Computed values

zircon-type LuVO4 [I41/amd] by HSE06 -> calculated E<sub>g</sub> 4.59 eV; vs measured: band gap 3.8 eV (single crystal)
Ru<sub>3</sub>Sn<sub>7</sub> [Im-3m] by r2SCAN -> cell parameter a 9.397 Å; vs measured: a = 9.351 Å (Ir3Sn7 type (D8f))
cubic GaV<sub>4</sub>Se<sub>8</sub> by r2SCAN -> formation enthalpy -0.92 eV per atom
ErAu<sub>2</sub> [I4/mmm] by LDA -> average volume per atom 19.1 A^3/atom; vs measured: volume 19.94 Å³/atom (diffraction)
β-Ge3N4 [P63/m] by r2SCAN0 -> average volume per atom 12.1 A^3/atom
beta-sodium ferrite by rev-vdW-DF2 -> average volume per atom 13.5 A^3/atom; vs measured: volume 13.60 Å³/atom (diffraction)
AgSbO3 [Fd-3m], on the r2SCAN structure by HISS -> calculated E<sub>g</sub> 3.12 eV; vs measured: optical gap 2.3 eV (at room temperature, by spectroscopic ellipsometry, on a polished pressed pellet)
holmium manganite (HoMnO<sub>3</sub>) [P6<sub>3</sub>cm] by B3LYP -> bulk modulus B<sub>0</sub> 165 GPa
zircon-type cerium vanadate by r2SCAN+U -> formation enthalpy -3.19 eV per atom
Na<sub>2</sub>Ga<sub>2</sub>GeS<sub>6</sub> [Fdd2], single point on the r2SCAN geometry by G0W0 from PBE -> calculated minimum direct band gap 4.23 eV; vs measured: band gap 3.1 eV (orthorhombic)
akimotoite (magnesium metasilicate) [R-3] by revPBE+D3 -> cell parameter a 4.747 Å, c-axis lattice parameter 13.558 Å; vs measured: a = 4.728, c = 13.558 Å (single crystal, single-crystal X-ray diffraction)
LuNi [Pnma] by vdW-DF-cx -> cell parameter a 6.823 Å, b-axis lattice constant 4.023 Å, c-axis lattice parameter 5.254 Å
cubanite (CuFe<sub>2</sub>S<sub>3</sub>) by B3LYP (remark: in its own antiferromagnetic order) -> total magnetic moment per atom 0.00 μB/atom
L12 Cu3Au [Pm-3m] by PBE -> average volume per atom 13.5 A^3/atom; vs measured: volume 13.08 Å³/atom (diffraction)
calcite-type iron carbonate by LDA -> formation enthalpy -1.36 eV per atom; vs measured: formation enthalpy -740.6 kJ/mol (298 K)
calcium iridate (CaIrO<sub>3</sub>) [Cmcm] by revTPSS -> cell parameter a 3.180 Å, b-axis lattice constant 9.743 Å, c-axis lattice parameter 7.307 Å; vs measured: a = 3.146, b = 9.864, c = 7.299 Å (powder X-ray diffraction, on the paper's own axes)
chromium(II) orthosilicate (Cr<sub>2</sub>SiO<sub>4</sub>) [Fddd] by revTPSS -> formation enthalpy -1.99 eV per atom
A15 V<sub>3</sub>Sn [Pm-3n] by r2SCAN0 -> cell parameter a 5.116 Å; vs measured: a = 4.96 Å (X-ray diffraction)
double perovskite Ba2MgWO6 [Fm-3m] by r2SCAN0 -> average volume per atom 13.1 A^3/atom; vs measured: volume 13.32 Å³/atom (diffraction)
B19 TiPd [Pmma] by r2SCAN -> Ti spin magnetic moment m<sub>s</sub> 0.70 μB
Heusler Ni<sub>2</sub>TiIn by BEEF-vdW -> total magnetic moment per atom 0.00 μB/atom
copper sulfate (CuSO<sub>4</sub>) [Pnma] by BLYP -> cell parameter a 8.482 Å, b-axis lattice constant 6.987 Å, c-axis lattice parameter 5.189 Å; vs measured: a = 8.409, b = 6.709, c = 4.833 Å (diffraction, on the paper's own axes)
AlB2-type erbium disilicide by BEEF-vdW -> formation enthalpy -0.45 eV per atom
Tl6SeI4 [P4/mnc] by vdW-DF3-opt2 -> average volume per atom 36.9 A^3/atom; vs measured: volume 37.04 Å³/atom (diffraction)